First-principles data

With r²SCAN+rVV10, we obtain for Rb₂VSe₃ [Fmmm, #69] an energy of formation of -1.16 eV per atom.

Calculations on MgZr₂N [R-3m, #166] with r2SCAN yield an energy of formation of -0.97 eV per atom.

Calculations on La₂SiO₄Te [Pbcm, #57] with r²SCAN+rVV10 yield an energy of formation of -3.29 eV per atom.

With r2SCAN, we obtain for Ti₉N₁₀ [Cmmm, #65] an energy of formation of -1.85 eV per atom.

With r2SCAN, we obtain for KBe₄P₃ [P4/mmm, #123] an energy of formation of -0.47 eV per atom.

With r2SCAN, we obtain for KIr₆GeAs₃ [P-6m2, #187] an energy of formation of -0.19 eV per atom.

With r²SCAN+rVV10, we obtain for zinc dichloride (ZnCl₂) [P-3m1, #164] an energy of formation of -1.41 eV per atom. Experimentally, ZnCl2 (Pna21) has a formation enthalpy of -415.1 kJ/mol (at 298 K).

With r²SCAN+rVV10, we obtain for Bi₂HgO₄ [C2/m, #12] an energy of formation of -0.98 eV per atom.

With BEEF-vdW, we obtain for Ca2NiCuAs2 [P-6m2] an energy of formation of -0.80 eV per atom.

Calculations on ZnIn₂TiO₆ [Ibca, #73] with HSE06 yield an energy of formation of -2.00 eV per atom.

Calculations on KNa₂CaPd₆B₂ [P6/mmm, #191] with r2SCAN yield an energy of formation of -0.38 eV per atom.

With r²SCAN+rVV10, we obtain for BeIn₂S₄ [Pc, #7] an energy of formation of -0.86 eV per atom.